Calculated properties

GeSc₂SeTe₃ (space group Imm2), external pressure of 1.5 GPa by HSE06 => theoretical electronic band gap 0.72 eV
PdIrMn₆ (space group P6̄m2), -0.8% [0001] uniaxial strain by r2SCAN => theoretical electronic band gap 0.00 eV
Ni₂CoMg₆ (space group P2), +2% equibiaxial strain in (001) by PBEsol => volume per atom 17.0 Å³/atom
Ti₄HfCN₄ (space group Imm2), cell parameters taken from HfZr₄CN₄ by LDA => density of electronic states g(E) within roughly 0.2 eV on either side of the Fermi level 0.444 states/eV per atom
VTa₃O₁₀ (space group Amm2) by r2SCAN => longest Ta–X distance (X = first-shell neighbor) 2.017 Å
FeNi₃ (space group Pmmn), strained +1.5% in shear between [100] and [001] by PBE => density of electronic states g(E) within roughly 0.2 eV on either side of the Fermi level 0.883 states/eV per atom, degree of spin polarisation around EF -63.61 %, highest spin magnetic moment among all atomic sites 2.893 μB, energy difference ΔE with respect to the unstrained lattice 0.535 meV per atom, shear stress 0.882 GPa; vs experiment: unstrained FeNi3 (Pm-3m): ordered moment 2.97 μB (for Fe, neutron diffraction)
ZnSnO₂ (space group P4mm) by SevenNet-0+D3(BJ) (machine-learned potential) (remark: doubtful: it relaxed to a cell whose proportions differ from the given one's by over 8%) => lowest ω_opt(Γ) (< 0 if imaginary) 128.9 cm^-1
klockmannite CuSe (space group P63/mmc), +1.6% biaxial strain in the (0001) plane by PET-OMat-S (machine-learned potential) => volume per atom 20.9 Å³/atom; vs experiment: unstrained CuSe (P63/mmc): volume 19.31 Å³/atom (diffraction)
Zn₂PbS₂Se (space group P3m1) by WC (remark: doubtful: it includes the strain energy of another functional's geometry) => formation energy from the elements -0.59 eV/atom
Ni₅PtFeMn (space group P4/mmm) by PBEsol => density of electronic states g(E) within roughly 0.2 eV on either side of the Fermi level 0.793 states/eV per atom, degree of spin polarisation around EF -32.49 %, highest spin magnetic moment among all atomic sites 3.270 μB
CuAu-ordered InCuTe₂, external pressure of 2 GPa by r2SCAN+D4 => volume per atom 28.9 Å³/atom; vs experiment: InCuTe2 (I-42d) at ambient pressure: volume 29.33 Å³/atom (diffraction)
HfTiGe2 (space group Pmma), -2.4% uniaxial strain along [001] by PET-MAD-S 1.6 (machine-learned potential) => volume per atom 16.9 Å³/atom
Bi₄GaEu (space group Pnma) by PBE+U => volume per atom 33.5 Å³/atom
AlInO₃ (space group R3c) by SevenNet-0 (machine-learned potential) => bulk modulus K 161 GPa
SiGe (space group Fm3̄m) by PBEsol => total density of states (TDOS) at EF 0.451 states/eV per atom, Fermi velocity averaged over the Fermi surface 13.92 10⁵ m/s
Pb₅C₃Ge₂ (space group P3m1), external pressure of 1.5 GPa by SCAN => density of electronic states g(E) within roughly 0.2 eV on either side of the Fermi level 0.202 states/eV per atom